DFT results

compound & space group & system & functional & result & experiment \\
\hline
ZrPd$_{2}$Cu & #139 & - & AM05 & DOS near E$_{F}$ (about ±0.2 eV) 0.387 states/eV per atom; mean Fermi velocity ⟨v$_{F}$⟩ 5.208 10⁵ m/s & - \\
body-centered tetragonal indium & - & +2% uniaxial deformation along [001] & DFT (LDA) & DOS near E$_{F}$ (about ±0.2 eV) 0.430 states/eV per atom; mean Fermi velocity ⟨v$_{F}$⟩ 15.12 10⁵ m/s; directionally averaged bare plasma frequency 10.17 eV; intraband plasma frequency ω$_{p}$ (E ∥ ab) 10.15 eV; bare c-axis plasma frequency ω$_{p}$,c 10.23 eV; orientationally averaged ρλ figure of merit 7.603 10⁻¹⁶ Ω m² & unstrained In (I4/mmm): plasma energy 10.9 eV (unrestricted Drude plus two-Lorentz fit) \\
V$_{5}$Mo & #12 & - & DFT-r2SCAN & DOS near E$_{F}$ (about ±0.2 eV) 1.377 states/eV per atom & - \\
Sc2HfIr2 & P-3m1 & +0.75% uniaxial strain along [11-20] & LAK & DOS near E$_{F}$ (about ±0.2 eV) 0.568 states/eV per atom & - \\
titanium monoselenide & #194 & - & DFT-r2SCAN & DOS near E$_{F}$ (about ±0.2 eV) 0.624 states/eV per atom; mean Fermi velocity ⟨v$_{F}$⟩ 2.374 10⁵ m/s & - \\
NbW$_{4}$Mo & #12 & under an applied pressure of 2 GPa & DFT-r2SCAN & DOS near E$_{F}$ (about ±0.2 eV) 0.373 states/eV per atom & - \\
PdNiGe & #129 & - & DFT (LDA) & DOS near E$_{F}$ (about ±0.2 eV) 0.162 states/eV per atom & - \\
BaRu$_{2}$AsP & #107 & - & DFT-PBEsol & DOS near E$_{F}$ (about ±0.2 eV) 0.341 states/eV per atom; G$_{VRH}$ 50.47 GPa; aggregate Young's modulus Y (VRH) 128.0 GPa; C$_{11}$ 199.4 GPa; C$_{12}$ 84.69 GPa; C$_{13}$ 58.78 GPa & - \\
ScGeSb & #129 & - & r2SCAN+rVV10 & DOS near E$_{F}$ (about ±0.2 eV) 0.587 states/eV per atom & - \\
PtCuAl$_{6}$ & #123 & - & rSCAN & DOS near E$_{F}$ (about ±0.2 eV) 0.370 states/eV per atom & - \\
TiIrRhPt & #47 & +1.5% uniaxial deformation along [100] & DFT-HSE06 & DOS near E$_{F}$ (about ±0.2 eV) 0.305 states/eV per atom; mean Fermi velocity ⟨v$_{F}$⟩ 7.036 10⁵ m/s; strain-induced change in total energy 3.615 meV/atom; uniaxial tensile stress (negative in compression) 5.380 GPa & - \\
ordered Ta$_{0.25}$Nb$_{0.75}$ & #129 & - & optB86b-vdW & DOS near E$_{F}$ (about ±0.2 eV) 1.480 states/eV per atom & - \\
ordered Mg$_{0.75}$Cd$_{0.125}$Zn$_{0.125}$ & #139 & - & optB88-vdW & DOS near E$_{F}$ (about ±0.2 eV) 0.360 states/eV per atom & - \\
TaNiIr$_{2}$ & #119 & - & WC & DOS near E$_{F}$ (about ±0.2 eV) 1.195 states/eV per atom; mean Fermi velocity ⟨v$_{F}$⟩ 2.018 10⁵ m/s & - \\
BaAuSiGe$_{2}$ & #107 & - & r2SCAN+SOC & DOS near E$_{F}$ (about ±0.2 eV) 0.230 states/eV per atom & - \\
Ca$_{2}$IrPtN$_{2}$ & #47 & - & DFT (LDA) & DOS near E$_{F}$ (about ±0.2 eV) 0.296 states/eV per atom & - \\